magnesium mercury sulfide MgHgS2 in Pmc21, No. 26 by SCAN (remark: doubtful: it includes the strain energy of another functional's geometry) → formation energy -0.91 eV per atom
C12H12Cl4AuN2 in P-1, No. 2, at 2 GPa by HSE06+D3(BJ) → theoretical band gap 0.00 eV
Cu2SiSe3 in Cc, No. 9 by HSE06 hybrid DFT → theoretical smallest direct gap 1.433 eV, median energy of the optical transitions 4.899 eV
silver sodium indium telluride AgNaIn2Te4 in Fmm2, No. 42 by PET-OMAD-S (machine-learned potential) → volume 35.2 Å³ per atom
CoPtNi3Al5 intermetallic in I4mm, No. 107, +3% biaxial strain in the (001) plane by MGGAC → theoretical band gap 0.00 eV
NiAgPd2In2 intermetallic in P3m1, No. 156, -2% biaxial strain in the (11-20) plane by HISS → density of states within about 0.2 eV of the Fermi level 0.298 states/eV per atom, energy relative to the unstrained cell 8.428 meV/atom, mean in-plane stress, positive in tension -4.887 GPa
wurtz-kesterite Cu2ZnSiS4, -4.5% biaxial strain in the (001) plane, other dimensions held by evGW0@PBEsol → theoretical band gap 2.96 eV [experimental value: unstrained Cu2ZnSiS4 (orthorhombic, wurtzite-derived, Pmn21): band gap = 3.25 eV]
C3H6N6O5 in P21/c, No. 14, at 3 GPa by PBEsol+D3(BJ) (remark: doubtful) → mean electron effective mass 6.06 electron masses
Nb2Pt3 in I4/mmm by SCAN → density of states within about 0.2 eV of the Fermi level 0.483 states/eV per atom
SrPdAl in P-62m by PET-OMat-S (machine-learned potential) → bulk modulus 57 GPa
calcium magnesium antimonide CaMgSb2 in I4/mmm, No. 139 by PET-OMAD-S (machine-learned potential) → lowest optical phonon at the zone centre (negative if imaginary) -47.58 cm⁻¹
Pt4AuCu5 intermetallic in P4/mmm, No. 123 by OFR2 (remark: doubtful: it includes the strain energy of another functional's geometry) → formation energy -0.13 eV per atom
C10H10Br2N2Pd in C2/m, No. 12, -2% biaxial strain in the (100) plane by PBEsol+DMFT → largest lasting moment of a d shell in the paramagnet 0.017 μB, largest instantaneous moment of a d shell 0.819 μB
oxammite (C2H10N2O5), at 4 GPa by DFT-LDA → mean electron effective mass 1.58 electron masses
magnesium iridium germanide MgIr2Ge2 in Pmmn, No. 59 by DFT (PBEsol) → bulk modulus 153 GPa
iridium nickel silicide IrNiSi in P4/nmm, No. 129 by r2SCAN+rVV10 → density of states within about 0.2 eV of the Fermi level 0.772 states/eV per atom
TlAu2PO4 in I-42m, No. 121 by DFT (PBEsol) → hole mass (harmonic mean over directions) 1.041 m_e, median energy of the optical transitions 4.730 eV
potassium lithium hafnium sulfide K2Li2HfS4 in C2/m, No. 12, +1.12% shear strain between [010] and [001] by HSE06 hybrid DFT → mean distance to the nearest neighbour 2.565 Å, shortest distance from S to its first shell of neighbours 2.337 Å, longest distance from S to its first shell of neighbours 2.607 Å
Na2HPSe4 in P1, No. 1, on the lattice of Cu2HPSe4 by HSE06 hybrid DFT → theoretical band gap 2.48 eV
yttrium titanium nitride YTi3N4 in P63/mmc, No. 194, on the lattice of YHf3N4 by PET-OMAD-S (machine-learned potential) → shear modulus (Hill average) 97.25 GPa, Young's modulus (Hill average) 233.4 GPa, elastic constant C11 269.6 GPa, elastic constant C12 69.88 GPa, elastic constant C13 52.94 GPa, elastic constant C33 277.7 GPa
Re13Fe3 intermetallic in Amm2, No. 38 by vdW-DF2 → density of states within about 0.4 eV of the Fermi level 0.984 states/eV per atom, spin polarisation near the Fermi level -5.29 %, largest spin moment on one atom 0.824 μB
ZnSb2O6 in C2/m, No. 12, at 15 GPa by HSE06 hybrid DFT → theoretical smallest direct gap 3.074 eV, hole mass (harmonic mean over directions) 1.188 m_e [experimental value: ZnSb2O6 (tri-rutile, P42/mnm) at ambient pressure: band gap = 3.38 eV (single crystal, optical absorption)]
Lu4ZrAg5 intermetallic in P4/mmm, No. 123, on the lattice of Sc4ZrAg5 by HSE06 hybrid DFT → theoretical band gap 0.00 eV
BeCdSiO4 in I-4, No. 82 by HSE06 hybrid DFT → elastic Debye temperature 539.3 K
hafnium zirconium tin sulfide Hf2ZrSnS8 in P1, No. 1, at 1 GPa by r2SCAN+D3(BJ) → longest distance from Zr to its first shell of neighbours 2.620 Å, change in volume -2.974 %
Mg5Pd4Pt intermetallic in P4/mmm, No. 123, +2.25% shear strain between [100] and [001] by r2SCAN meta-GGA → energy relative to the unstrained cell 1.862 meV/atom, shear stress 1.706 GPa
zirconium aluminum carbide Zr3AlC in Pm-3m, No. 221, +1% biaxial strain in the (001) plane, other dimensions held by N12 → density of states within about 0.2 eV of the Fermi level 0.436 states/eV per atom, energy relative to the unstrained cell 3.636 meV/atom, mean in-plane stress, positive in tension 3.537 GPa
titanium niobium aluminum carbide TiNb2AlC2 in P63/mmc, No. 194, on the lattice of TiMo2AlC2 by r2SCAN meta-GGA → theoretical band gap 0.00 eV
C2As2F12N2Te4 in P21/c, No. 14, at 4 GPa by DFT-LDA → mean electron effective mass 0.94 electron masses
BaSrTi2O6 in Pmm2 by HSEsol → theoretical band gap 3.25 eV [experimental value: Ba0.5Sr0.5TiO3 (alloy, Pm-3m): optical gap = 3.96 eV (film)]
In2Ga2Se3Te3 in P2/m, No. 10 by PET-OMAD-S (machine-learned potential) (remark: doubtful: it includes the strain energy of another functional's geometry) → formation energy -0.30 eV per atom
CF4 in C2/c, No. 15, at 8 GPa by r2SCAN+D3(BJ) → lattice constant a 7.688 Å, lattice constant b 3.728 Å, lattice constant c 7.286 Å, density 3.174 g/cm³, mean distance to the nearest neighbour 1.318 Å, shortest distance from F to its first shell of neighbours 1.318 Å [experimental value: CF4 (C2/c): a = 8.435, b = 4.32, c = 8.48 Å (diffraction, on the paper's own axes)]